Computed values

Compound & Space group & Case & Method & Remark & Result & experiment \\
\hline
In3AlHg2Y6 & No. 107 & - & DFT-LDA & doubtful: it includes the strain energy of another functional's geometry & enthalpy of formation -0.65 eV/atom & - \\
ZrHf5O3 & No. 157 & - & vdW-DF2 & - & N(E) within ~0.2 eV of EF 0.253 states/eV per atom & - \\
InAg8Au2Sb & No. 12 & 2.5 GPa & r2SCAN+D3(BJ) & doubtful & N(E) within ~0.4 eV of EF 0.231 states/eV per atom & - \\
Sc3InN4 & Cmmm & - & DFT (r2SCAN) & - & ρ 5.386 g/cc; mean NN distance 2.251 Å; unit-cell edge length a 6.404 Å; unit-cell parameter b 9.132 Å; c-axis length 3.223 Å; mean bond length between the In site and its 6 nearest neighbours 2.316 Å & - \\
GaAuZr2 & No. 139 & - & PET-OMat-S (machine-learned potential) & - & volume 19.4 Å3/atom & - \\
WSc2B6 & No. 191 & - & hybrid DFT (HSE06) & - & calculated bandgap 0.00 eV & - \\
dhcp Pd & - & uniaxial strain ∥ [11-20]: +1.6%, transverse dimensions constant & hybrid DFT (HSE06) & - & N(E) within ~0.2 eV of EF 1.196 states/eV per atom; average vF 3.674 10⁵ m/s; E(ε) − E(0) -8.873 meV/atom; axial stress under uniaxial loading (tensile positive) -0.572 GPa & - \\
CrRbTeS & No. 8 & - & hybrid DFT (HSE06) & - & enthalpy of formation -0.92 eV/atom & - \\
1T-HfSe2 & P-3m1 & at 3 GPa & r2SCAN0 & - & calculated Eg^dir 2.846 eV & HfSe2 (1T, P-3m1) at ambient pressure: smallest direct gap = 2.02 eV (reflectivity) \\
Mg4HgSe4Te & No. 44 & - & DFT (r2SCAN) & - & minimum optical phonon frequency ω_min at the Γ point (imaginary modes negative) 27.18 cm-1 & - \\
MgSrBaB2O6 & No. 8 & - & hybrid DFT (HSE06) & - & calculated bandgap 6.36 eV & - \\
Ti4Cr & I4/m & - & SevenNet-l3i5 (machine-learned potential) & without LO-TO splitting & highest phonon wavenumber at q = 0 (without LO–TO splitting) 214 cm-1 & - \\